| Crystal | Symmetry | Case | Theory | Remark | Volume [Å³/atom] | measured |
|---|---|---|---|---|---|---|
| C₄NbTi₃ | R3̄m | - | GFN1-xTB (tight binding) | - | 9.4 | - |
| Cu3Au-type HfPt₃ | - | - | PET-OMat-S (machine-learned potential) | - | 16.4 | HfPt3 (P63/mmc): volume 15.83 Å³/atom (diffraction) |
| GeMg₂O₆Ti | R3 | - | r2SCAN meta-GGA | - | 10.0 | - |
| AgNi₅ | Cmmm | - | r2SCAN meta-GGA | doubtful | 11.6 | - |
| BiNa₂O₆Ta | R3 | -1.6% biaxial strain in the (0001) plane | DFT (PBEsol) | - | 12.2 | - |
| Ru₇Ti | P6̄m2 | - | GFN1-xTB (tight binding) | - | 14.3 | - |
| CsClF6 | R-3m | - | revTPSS | - | 18.4 | - |
| GeRu₂Zr | P4/mmm | - | GAM | - | 15.3 | - |
| Bi2TaNbO8 | P2 | - | HSE06 hybrid DFT | - | 13.2 | - |
| AgBiBr₂Cl₄Fr₂ | I4/mmm | - | TM | - | 32.6 | - |
| monoclinic AgCNS | - | at 16 GPa | DFT (PBEsol) | - | 12.8 | AgCNS (C2/c) at ambient pressure: volume 17.71 Å³/atom (diffraction) |
| AlLaSSe | Pm | +1.6% biaxial strain in the (001) plane | DFT-LDA | - | 22.8 | - |
| mercury sulfide | R3m | - | PET-MAD-S 1.6 (machine-learned potential) | - | 26.2 | HgS (F-43m): volume 25.05 Å³/atom (diffraction) |
| VZn2Ga | C2/m | - | HSE06 hybrid DFT | - | 13.9 | - |
| Ag2ZnCl4 | I-42m | - | r2SCAN meta-GGA | - | 27.5 | - |
| Ga3AlN2P2 | R3m | - | DFT (PBEsol) | - | 15.5 | - |
| Ta2NbSi | Ama2 | - | r2SCAN meta-GGA | - | 16.6 | - |
| beta-cristobalite silica | I4̄2d | +2% uniaxial strain along [110] | non-SCC DFTB (tight binding) | - | 14.4 | unstrained SiO2 (P3221): volume 12.58 Å³/atom (298 K, diffraction) |
| MgPd₂Zn₃ | P6/mmm | - | rev-vdW-DF2 | - | 16.2 | - |
| scandium niobate | Cmc2₁ | - | MACE-MPA-0 (machine-learned potential) | - | 13.2 | - |
| AlZn₃ | Pm3̄m | - | r2SCAN meta-GGA | - | 14.9 | - |
| CuRh₂Sn | I4/mmm | - | PET-OMat-S (machine-learned potential) | - | 15.0 | CuRh2Sn (Fm-3m): volume 14.51 Å³/atom (diffraction) |
| Ba₅CaGa₂O₂ | I4/mmm | - | vdW-DF3-opt1 | - | 29.1 | - |
| P₄SiSnZn₂ | I4̄ | - | MACE-MPA-0 (machine-learned potential) | - | 21.5 | - |
| F₅GaRb₂ | P4/mmm | - | DFT (PBEsol) | - | 18.7 | - |
| Nb3Mo3Al2 | Pmm2 | - | MACE-MPA-0 (machine-learned potential) | - | 16.4 | - |
| S₃TeZn₄ | R3m | -1.5% uniaxial strain along [0001] | HSE06 hybrid DFT | - | 21.9 | - |
| Li₃Te₂ | P4mm | - | SCAN | - | 24.7 | - |
| F₆IrLu | R3̄ | - | DFT (PBEsol) | - | 15.6 | - |
| Ca₂CsKSb₂ | P4mm | - | r2SCAN meta-GGA | - | 41.6 | - |
| AuPbSb | F4̄3m | - | DFT-LDA | - | 25.9 | - |
| K2AgIrCl6 | P-3m1 | +0.5% uniaxial strain along [1-100] | Hartree-Fock | - | 33.9 | - |